Simulation summary

tetragonal Ta8Zn [I4/mmm, No. 139]
functional: r2SCAN
cell parameter a: 9.638 Å
c-axis lattice parameter: 3.419 Å
crystal density: 15.82 g/cm3
mean nearest-neighbor separation: 2.828 Å
minimum nearest-neighbour distance: 2.826 Å

Sb2Te3 [P-3m1]
functional: r2SCAN+D3(BJ)
cell parameter a: 4.264 Å
c-axis lattice parameter: 10.59 Å
crystal density: 6.241 g/cm3
mean nearest-neighbor separation: 3.027 Å
Sb–neighbour distance averaged over the 6 closest atoms: 3.077 Å
observed: Sb2Te3 (R-3m): density 6.49 g/cm³

monoclinic ordered Rb0.5K0.5FeSe2 [C2, No. 5], antimony substitutional on selenium (Sb_{Se}) (5-fold site), 1 of 16 replaced
functional: r2SCAN
cell parameter a: 7.454 Å
cell length b: 12.11 Å
c-axis lattice parameter: 5.695 Å
mean distance between the dopant and its 2 nearest neighbours: 2.557 Å
atomic volume change ΔΩ/Ω_0: 1.115 %

Zr4InC2Se [P-6m2]
functional: r2SCAN
cell parameter a: 3.422 Å
c-axis lattice parameter: 13.78 Å

orthorhombic V3Ru [Cmcm, No. 63]
functional: r2SCAN
cell parameter a: 5.965 Å
cell length b: 8.386 Å
c-axis lattice parameter: 4.207 Å

rhombohedral Al8C3N4 [R-3m, No. 166], oxygen substitutional on nitrogen (O_{N}) (site 2 of 2), 1 of 12 replaced
functional: r2SCAN
cell parameter a: 3.216 Å
c-axis lattice parameter: 55.37 Å
mean distance between the dopant and its 4 nearest neighbours: 2.012 Å
atomic volume change ΔΩ/Ω_0: 0.194 %

orthorhombic BaAu2GaGe [Cmme, No. 67], copper substitutional on gallium (Cu_{Ga}), 1 of 6 replaced
functional: r2SCAN
cell parameter a: 6.561 Å
cell length b: 6.578 Å
c-axis lattice parameter: 10.48 Å
mean distance between the dopant and its 4 nearest neighbours: 2.662 Å
atomic volume change ΔΩ/Ω_0: -0.389 %

stannite Cu2CdGeSe4 [I-42m], Ga substituting for Cu, 1 in 8
functional: r2SCAN
cell parameter a: 5.812 Å
c-axis lattice parameter: 11.30 Å
mean distance between the dopant and its 4 nearest neighbours: 2.465 Å
atomic volume change ΔΩ/Ω_0: 3.209 %

rhombohedral Mg9LaY2 [R-3m, No. 166], barium substitutional on lanthanum (Ba_{La}), 1 of 4 replaced
functional: r2SCAN
cell parameter a: 6.098 Å
c-axis lattice parameter: 29.61 Å
mean distance between the dopant and its 20 nearest neighbours: 3.903 Å
atomic volume change ΔΩ/Ω_0: 1.252 %

rhombohedral La2RhSe [R-3m, No. 166]
functional: r2SCAN
cell parameter a: 4.183 Å
c-axis lattice parameter: 22.00 Å

tetragonal PtCu6Zn [P4/mmm, No. 123], tin substitutional on zinc (Sn_{Zn}), 1 of 4 replaced
functional: r2SCAN
cell parameter a: 5.193 Å
c-axis lattice parameter: 3.701 Å
mean distance between the dopant and its 12 nearest neighbours: 2.654 Å
atomic volume change ΔΩ/Ω_0: 2.128 %

tetragonal Ir5Sn7 [I4mm, No. 107], platinum substitutional on iridium (Pt_{Ir}) (9-fold site), 1 of 15 replaced
functional: r2SCAN
cell parameter a: 8.594 Å
c-axis lattice parameter: 6.503 Å
mean distance between the dopant and its 9 nearest neighbours: 2.813 Å
atomic volume change ΔΩ/Ω_0: 0.409 %

CrHfCN [P4/mmm], Ti substituting for Hf, 1 in 8
functional: r2SCAN
cell parameter a: 3.147 Å
c-axis lattice parameter: 4.329 Å
mean distance between the dopant and its 6 nearest neighbours: 2.157 Å
atomic volume change ΔΩ/Ω_0: -1.663 %

monoclinic Co5Pt7 [Cm, No. 8]
functional: PBEsol
cell parameter a: 11.31 Å
cell length b: 3.761 Å
c-axis lattice parameter: 8.415 Å

NiTi2O5 [Cmcm]
functional: HSE06
cell parameter a: 3.769 Å
cell length b: 9.568 Å
c-axis lattice parameter: 9.948 Å
crystal density: 4.341 g/cm3
mean nearest-neighbor separation: 1.876 Å
minimum nearest-neighbour distance: 1.789 Å

LaPd8Ni4 [I4/mmm]
functional: r2SCAN
cell parameter a: 8.828 Å
c-axis lattice parameter: 5.010 Å

RbH2SeI [Pmma]
functional: r2SCAN
cell parameter a: 10.14 Å
cell length b: 5.325 Å
c-axis lattice parameter: 6.253 Å

beta-mercuric sulfide [F-43m, No. 216]
functional: r2SCAN
cell parameter a: 5.928 Å
observed: a = 5.85 Å (zincblende, 300 K)

rhombohedral GeBi2Te4 [R-3m, No. 166], beryllium substitutional on bismuth (Be_{Bi}), 1 of 8 replaced
functional: rVV10
cell parameter a: 4.376 Å
c-axis lattice parameter: 42.14 Å
mean distance between the dopant and its 6 nearest neighbours: 3.288 Å
atomic volume change ΔΩ/Ω_0: -1.992 %

rhombohedral Rb2ScAgF6 [R-3, No. 148]
functional: r2SCAN
cell parameter a: 6.266 Å
c-axis lattice parameter: 15.05 Å

orthorhombic SnPtS2Te2 [Imm2, No. 44]
functional: r2SCAN
cell parameter a: 7.662 Å
cell length b: 7.844 Å
c-axis lattice parameter: 10.66 Å

spinel zinc gallate, selenium substitutional on oxygen (Se_{O}), 1 of 16 replaced
functional: r2SCAN
cell parameter a: 8.476 Å
mean distance between the dopant and its 4 nearest neighbours: 2.348 Å
atomic volume change ΔΩ/Ω_0: 5.441 %

cubic Rh7Sn [Fm-3m, No. 225], antimony substitutional on tin (Sb_{Sn}), 1 of 4 replaced
functional: r2SCAN
cell parameter a: 7.720 Å
mean distance between the dopant and its 12 nearest neighbours: 2.728 Å
atomic volume change ΔΩ/Ω_0: 0.080 %

coesite (silicon dioxide)
functional: HSE06
cell parameter a: 7.194 Å
cell length b: 12.43 Å
c-axis lattice parameter: 7.176 Å
β angle of the conventional unit cell: 119.9 °
observed: a = 8.711, b = 4.864, c = 10.714 Å (moganite, monoclinic I2/a, 100 K, synchrotron X-ray powder diffraction, on the paper's own axes)